Q: What does hybrid DFT (HSE06) give for the OZn(11-20) surface (9.9 Å film)?
A: The electron affinity is 4.41 eV.
As measured, it has an electron affinity of 4.38 eV ((11-20) face).